Calculated properties

compound & symmetry & system & theory & remark & result & experiment \\
\hline
Ta$_{7}$Ir$_{6}$ & R-3m, #166 & point defect Zr$_{Ta}$ (15-fold site), site fraction 1/28 & MACE-MPA-0 (machine-learned potential) & - & substitution energy -0.50 eV & - \\
Sr$_{2}$FePbO$_{6}$ & P2$_{1}$/c, #14 & neutral point defect Fe$_{Pb}$, calculated in a cell of 40 atoms & DFT-HSE06 & not the ground state & electronic DOS in a window of about ±0.4 eV centered on the Fermi energy 0.047 states/eV per atom; spin polarisation in the vicinity of the Fermi level 89.34 %; net spin magnetic moment per cell 20 μ_B; max. atomic spin moment m$_{s}$ 3.820 μ_B & - \\
Nb$_{4}$N$_{3}$ & Fmmm, #69 & - & DFT-r2SCAN & - & electronic DOS in a window of about ±0.4 eV centered on the Fermi energy 0.378 states/eV per atom & - \\
SrMg5Se5S & Cm & - & PET-OMAD-S (machine-learned potential) & - & speed of sound (shear waves, polycrystal) 3.021 km s⁻¹; Debye temperature from elastic wave velocities 360.2 K & - \\
InGaSTe & R3m, #160 & - & PET-MAD-S 1.6+D3(BJ) (machine-learned potential) & - & volume 28.2 Å³ per atom & - \\
Pb3SeTe2 & Immm & (001) surface, 20.1 Å film & DFT-r2SCAN & - & electron affinity χ 4.28 eV & - \\
strontium orthostannate (Sr$_{2}$SnO$_{4}$) & P4$_{2}$/ncm, #138 & point defect Bi$_{Sn}$, site fraction 1/4 & TM & - & calculated maximum bandgap in the neighbourhood of the Fermi energy 1.207 eV; calculated gap between the highest occupied and lowest unoccupied levels 0.000 eV & undoped Sr2SnO4 (Cmce): optical gap = 4.6 eV (roughly, at an unstated temperature, by optical absorption) \\
Ti$_{2}$IrRhCo$_{2}$Al$_{2}$ & P-4m2, #115 & - & PBEsol+DMFT & - & largest persistent d-electron local moment in the paramagnet 0.675 μ_B; maximum short-time (τ = 0) d-shell moment 1.550 μ_B & - \\